Simulation summary

With DFT (PBEsol), we obtain for hafnium dioxide [P4$_2$/nmc] ([001] axis strained uniaxially by -2%) a volume of 10.7 A^3/atom. In the lab, unstrained HfO2 (P21/c) shows a volume of 11.53 Å³/atom (diffraction).